Computed values

cristobalite-type BAsO4 (I-4) | PET-OMat-S (machine-learned potential) | elastic constant C44 56.25 GPa | Poisson's ratio (Hill average) 0.176 | longitudinal speed of sound in a polycrystal 5.660 km/s | transverse speed of sound in a polycrystal 3.550 km/s | elastic Debye temperature 508.0 K
hafnium zirconium titanium oxide HfZrTi₂O₈ (C222, #21), under uniaxial strain of +3% in the [010] direction, other dimensions fixed | DFT-r2SCAN | mean distance to the nearest neighbour 2.003 Å | shortest distance from Hf to its first shell of neighbours 2.027 Å | longest distance from Hf to its first shell of neighbours 2.176 Å
barium iron sulfide BaFe₂S₄ (I4/m, #87), [001] axis strained uniaxially by -0.5% | DFT (LDA) | lattice constant a 7.279 Å | lattice constant c 4.929 Å | density 4.798 g/cm³ | mean distance to the nearest neighbour 2.245 Å | shortest distance from Fe to its first shell of neighbours 2.088 Å | longest distance from Fe to its first shell of neighbours 2.088 Å
TaNbS₂Se₂, 2D sheet, uniaxial strain of +2% parallel to the shortest primitive vector | DFT-PBEsol | transverse strain in the plane -0.371 %
zinc blende InSb (F4̄3m, #216), [001] axis strained uniaxially by +1% | DFT-PBE | volume 36 Å³ per atom [experimental value: unstrained InSb (F-43m): volume = 34.12 Å³/atom (diffraction)]
rock-salt InN (Fm-3m) | DFT-PBE | volume 13 Å³ per atom [experimental value: InN (P63mc): volume = 15.39 Å³/atom (diffraction)]
Li₂H₂OTe (Pm, #6) | DFT-PBEsol | lattice constant a 4.003 Å | lattice constant b 4.104 Å | lattice constant c 4.762 Å | density 3.385 g/cm³ | mean distance to the nearest neighbour 1.575 Å | β of the conventional cell 90.14 °
CdSb (Pbca), +1% biaxial strain in the (001) plane | vdW-DF-C09 | volume 29 Å³ per atom [experimental value: unstrained CdSb (Pbca): volume = 28.46 Å³/atom (diffraction)]
Mg₂TiSiO₆ (R3, #146), (101̄0) biaxial strain, ε = +0.8% | DFT-r2SCAN | mean electron effective mass 2.40 electron masses
magnesium rhenium arsenide MgReAs₂ (R3m, #160) | rev-vdW-DF2 | calculated band gap 0.0 eV
magnesium cadmium sulfide MgCdS₂ (P3m1, #156) | DFT (LDA) | volume 23 Å³ per atom
SiGeN₂O (P2₁, #4), biaxially strained by +2% in the (100) plane, cell otherwise fixed | DFT-PBEsol | hole mass (harmonic mean over directions) 4.132 m_e | energy relative to the unstrained cell 7.901 meV/atom | mean in-plane stress, positive in tension 5.165 GPa
lithium strontium tantalum selenide Li₂SrTa₂Se₇ (I4/mmm, #139) | DFT (LDA) (remark: doubtful: it includes the strain energy of another functional's geometry) | formation energy -0.9 eV per atom
vanadium oxide V₂O₅ (I4/mmm, #139), external pressure of 2 GPa | PET-OMAD-S (machine-learned potential) | volume 15 Å³ per atom [experimental value: V2O5 (Pmmn) at ambient pressure: volume = 12.91 Å³/atom (diffraction)]
intermetallic Nb₂Mo (Fmmm, #69) | DFT-PBEsol | bulk modulus 211 GPa
WMoS4 (Pmma), at 2 GPa | r2SCAN+rVV10 | mean electron effective mass 0.59 electron masses
In (P63/mmc) | MACE-MPA-0 (machine-learned potential) | volume 27 Å³ per atom [experimental value: In (I4/mmm): volume = 26.14 Å³/atom (diffraction)]
ε-Hf₃N₂, [0001] axis strained uniaxially by -2% | MACE-MPA-0 (machine-learned potential) | energy relative to the unstrained cell 5.203 meV/atom | uniaxial stress, positive in tension -6.080 GPa
intermetallic RuNiAl₄ (R3̄m, #166) | MACE-MPA-0 (machine-learned potential) | shear modulus (Hill average) 41.30 GPa | Young's modulus (Hill average) 110.1 GPa | elastic constant C11 164.9 GPa | elastic constant C12 82.48 GPa | elastic constant C13 76.06 GPa | elastic constant C33 188.7 GPa
Cd₂SeSO₈ (Amm2, #38) | HSE06@PBE | calculated smallest direct gap 4.114 eV
intermetallic FeCoPt₂ (I4̄m2, #119) | DFT-r2SCAN | net magnetic moment 1.5 μB per atom
cobalt manganese phosphide CoMnP (P6̄2m, #189) | MACE-MPA-0 (machine-learned potential) | shear modulus (Hill average) 99.19 GPa | Young's modulus (Hill average) 242.9 GPa | elastic constant C11 271.0 GPa | elastic constant C12 60.54 GPa | elastic constant C13 103.5 GPa | elastic constant C33 246.3 GPa
In2BAs3 (P3m1) | DFT-PBE | volume 24 Å³ per atom
Sn₂C₃Si₃ (Pm, #6) | DFT (LDA) | formation energy 0.7 eV per atom